perovskite SrTiO3 with 1 Ga for Ti and 1 Ta for Ti in 8 formula units, lowest arrangement found, stress-free, space group R-3, pseudocubic axes a ≤ b ≤ c by LDA (remark: the same calculation in PBEsol on the r2SCAN+rVV10 structure missed its lab check) -> ε_∞,aa 5.84, relative permittivity at optical frequencies for E ∥ b 5.84, optical dielectric constant along the c axis 5.84
InGaZnO4 (amorphous, low density, 5.53 g/cm³), O atom (bonded to 1 Ga and 2 Zn at 1.81 to 1.95 Å), sample 6, generated by quenching, no defect introduced by r2SCAN with semicore states (remark: such values missed their lab check; a learned potential made the glass) -> nuclear quadrupole coupling constant C_Q of ¹⁷O 4.28 MHz
c-silicon, complex formed by a silicon self-interstitial and substitutional antimony, charge 0, spin 1/2, about Cs symmetry, nucleus: Si with 4 Si at 2.35 to 2.41 Å, 3.21 Å from the atom with the most spin, mean of 2 alike by DD-PBE0 on HSE06 geometries (remark: the isotropic part lacks core polarization) -> isotropic ²⁹Si hyperfine parameter A_iso -74.9 MHz, axial spin-dipolar term b of the ²⁹Si A-tensor (A∥ = a_iso + 2b) -1.77 MHz
Ni2HfGa (Fm-3m, cubic), at the r2SCAN equilibrium geometry by PBEsol + Boltzmann transport with a constant mean free path (remark: the same calculation in r2SCAN missed its lab check; the mean Hall coefficient's sign depends on the scattering that is assumed) -> ordinary Hall coefficient for ω_cτ ≪ 1 at 295 K (R_H < 0 for electrons) 0.002 ×10⁻¹⁰ m³/C
gaseous CoF2(OH), name: difluoro(hydroxo)cobalt by ωB97M-V//ωB97X-D3(BJ) (remark: a ground state's spin is unsure) -> energy of the optimised cation relative to the vertically ionised molecule -0.40 eV
osmium (P63/mmc, hexagonal) by r2SCAN + Boltzmann transport -> phonon-limited electron mean free path at 295 K along the a axis, calculated as ρλ divided by the phonon-limited resistivity 7.74 nm, EMFP at 295 K, ∥ c (ρλ product / phonon-limited resistivity) 7.71 nm, current-weighted average electronic mean free path in the a direction at 295 K 8.44 nm, λ_e along c (current-weighted, T = 295 K) 8.27 nm
O at an interstitial site in amorphous In-Zn oxide (In:Zn = 1:3 at. ratio), at a site where it rests at charge 0 as a peroxide ion, with O bonded to Zn at 2.12 Å, In at 2.16 Å, and O bonded to Zn at 1.99 Å, Zn at 2.04 Å, Zn at 2.13 Å by HSE (remark: a learned potential made the glass; not checked against measurements, and a related check on crystals missed; the RPA puts such levels lower in energy; one site in one model) -> (0/-2) thermodynamic transition level below the conduction band edge 0.65 eV
quartz (silica) (P3221, trigonal), silicon-site chromium, total magnetization (μB): 3 for q = -1, 4 for q = -2, metastable minimum for q = -2 by r²SCAN (remark: one charge would lose its carrier to a band; such energies were too low in their lab check) -> Franck-Condon photoionization energy for electron release from charge -2 1.40 eV, vertical emission energy for radiative capture of a hole by the defect in charge state -2 5.21 eV
SiMe3(OMe) adsorbed on Si0.5Ge0.5(100)-(2×1), with one H on each dimer atom, not dissociated, surface concentration 0.82E14 cm-2 by r2SCAN+rVV10 (remark: one random arrangement of the alloy) -> q_ads (Bader, net) -0.02 e, adsorption-induced vacuum level shift -0.39 eV
gas-phase reaction Se(OEt)2 + H2O → Se(OH)(OEt) + EtOH by PBE0-D3(BJ) (remark: not checked against measurements; the barrier from the reactants' complex may be much higher) -> Δ‡H (one step, 298 K, from separated reactants) 111.2 kJ mol⁻¹, S(TS) − ΣS(separated reactants) at 298 K and 1 bar, one step -156 J/(mol K)
C diffusing along a symmetric Σ5 (210)[001] tilt boundary in BCC niobium by r²SCAN (remark: this method missed its lab check) -> E_m of interstitial C along [001] 1.44 eV, E_m of interstitial C along [1-20] 2.04 eV
nickel monoaluminide(210) surface (Pm-3m, cubic), unreconstructed, vicinal to (110), second most stable step-edge termination (PBEsol, mid-range chemical potentials), lowest-coordinated atom 8-fold Ni, deficit of 0.5 Al atoms per period relative to bulk plus terraces by LDA on rescaled PBEsol geometries (remark: not checked against measurements) -> WF 4.86 eV [observed: NiAl (CsCl structure (B2), Pm-3m): work function = 4.81 eV ((110) face, photoemission low-energy cutoff)]